Calculations on cubic AlMo2Ti (F-43m, no. 216) with PBEsol yield a mean atomic volume of 15.2 Å^3/atom.

Calculations on tetragonal MgNScY2 (P4/mmm, no. 123) with PBEsol yield a bulk resistivity at room temperature of 52.8 μΩ-cm.

With WC, we obtain for tetragonal Al4As3GaN2 (I-4m2, no. 119) (remark: doubtful: it includes the strain energy of another functional's geometry) an enthalpy of formation of -0.57 eV per atom.

With r2SCAN-L, we obtain for Pt3Ge2 (Cmcm) (remark: doubtful: it includes the strain energy of another functional's geometry) an enthalpy of formation of -0.37 eV per atom.

Calculations on monoclinic GaSi3Y4 (Cm, no. 8) with PBEsol yield a K_0 of 90 GPa.

With r2SCAN+D3(BJ), we obtain for monoclinic B2BaCdO6Sr (Cm, no. 8) (remark: without LO-TO splitting) a maximum zone-center phonon frequency (no LO-TO splitting) of 1256 cm-1.

Calculations on rhombohedral AsB3Bi4In2 (R3m, no. 160) with LDA yield a DOS within ~0.2 eV of E_F of 0.390 states/eV per atom.

Calculations on MgCo3Al2 (P4/mmm) with AM05 yield a mean atomic volume of 11.9 Å^3/atom.

Calculations on CBiO3 (R-3m) with r2SCAN+rVV10 yield an enthalpy of formation of -1.36 eV per atom.

With r²SCAN, we obtain for trigonal Ca2CdO3 (P-3m1, no. 164) (fixed Ca2MgO3 cell) a calculated band gap of 3.52 eV.

With PBE0, we obtain for orthorhombic ordered In0.8Ga0.2As0.2Sb0.8 (Imm2, no. 44) (pressure: 6 GPa) a calculated minimum direct energy gap of 1.269 eV.

Measurements on unstrained MnAl (τ, P4/mmm) find an ordered moment of 1.94 μB (for Mn). Calculations on MnAl (Pm-3m) (+1.6% biaxial strain in the (110) plane) with optPBE-vdW yield a DOS within ~0.2 eV of E_F of 1.061 states/eV per atom, a Fermi velocity averaged over the Fermi surface of 2.508 10⁵ m/s, a near-E_F spin polarization of -80.53 %, a maximum local spin moment of 1.861 Bohr magnetons, a strain energy E_s of 4.201 meV per atom and a half-trace of the in-plane stress tensor (compression negative) of 3.002 GPa.

With HISS, we obtain for monoclinic Co2IrNiZr2 (C2/m, no. 12) a lowest zone-center optical phonon frequency (negative if imaginary) of 76.65 cm-1.

Calculations on tetragonal CuP2Y (I-4m2, no. 119) with HSE06 (remark: without LO-TO splitting) yield a maximum zone-center phonon frequency (no LO-TO splitting) of 448 cm-1.

With LAK, we obtain for cubic Ag2CuLa (F-43m, no. 216) an enthalpy of formation of -0.08 eV per atom.

With SCAN+rVV10, we obtain for Y3PdAl5 (P-62m) a DOS within ~0.2 eV of E_F of 0.289 states/eV per atom.

Calculations on orthorhombic Ge3O8Ti (Pmmm, no. 47) with PBEsol yield a lowest zone-center optical phonon frequency (negative if imaginary) of 109.2 cm-1, an isotropic average of the lattice thermal conductivity tensor at 300 K of 23.12 W/mK and a directionally averaged lattice thermal conductivity at 300 K without isotope scattering of 23.77 W/mK.

Calculations on orthorhombic C2CaCu2 (Fddd, no. 70) (fixed CaRu2C2 cell) with r2SCAN+SOC yield a calculated band gap of 0.00 eV.

With r²SCAN, we obtain for cubic BeTe (F-43m, no. 216) a Poisson's ratio (Voigt–Reuss–Hill average) of 0.213, an isotropic aggregate V_P of 4.824 km s⁻¹, a v_t (polycrystal) of 2.913 km s⁻¹ and a Debye temperature from elastic constants of 338.7 K.

Calculations on tetragonal CaIrSn (P4/nmm, no. 129) (pressure: 1.5 GPa) with PBEsol yield a DOS within ~0.2 eV of E_F of 0.479 states/eV per atom.

Calculations on monoclinic Hf2TaTi8Zr (C2/m, no. 12) with HSE06 yield a mean atomic volume of 18.6 Å^3/atom.

Calculations on NbSnPt2Se8 (P2/m) with optB88-vdW yield an enthalpy of formation of -0.41 eV per atom.

With PBEsol, we obtain for monoclinic ordered Cd0.2Zn0.8Se0.8Te0.2 (Cm, no. 8) (fixed MgZn4Se4Te cell) (remark: doubtful) an ε_s of 10.8.

Calculations on cubic HgInNiRh (F-43m, no. 216) (fixed MgRhNiIn cell) with MS-B86bl yield a magnetic moment per atom of 0.02 μB/atom.

With HSE06, we obtain for tetragonal Cu4IrNi (P4/mmm, no. 123) a K_0 of 171 GPa.

Calculations on orthorhombic CsSe3V (C222_1, no. 20) with LDA yield an enthalpy of formation of -0.99 eV per atom.

With MACE-MPA-0 (machine-learned potential), we obtain for tetragonal As2NiPdZn2 (P-4m2, no. 115) (remark: doubtful: the cell and its end members may not have kept one structure) a formation energy referenced to the F-43m phases of NiZnAs and PdZnAs of -10.53 meV per atom.

With r²SCAN, we obtain for NaLiSnF6 (P312) (on the lattice of NaLiTiF6) an ε_s of 6.0.

With r²SCAN, we obtain for ZnAlAsS (R3m) (+2% biaxial strain in the (10-10) plane) (remark: without LO-TO splitting) a maximum zone-center phonon frequency (no LO-TO splitting) of 391 cm-1.

With LDA, we obtain for hexagonal InIrNb (P-62m, no. 189) a DOS within ~0.2 eV of E_F of 0.434 states/eV per atom.

As measured, Lu2O2S (P-3m1) has an optical gap of 4.48 eV (at an unstated temperature, by diffuse reflectance, on a powder). With DD-RSH-CAM, we obtain for trigonal Lu2O2S (P-3m1, no. 164) (fixed Sc2O2S cell) a calculated minimum direct energy gap of 5.182 eV.

With OFR2, we obtain for trigonal Ga3PdSc2 (P3m1, no. 156) a DOS within ~0.2 eV of E_F of 0.555 states/eV per atom.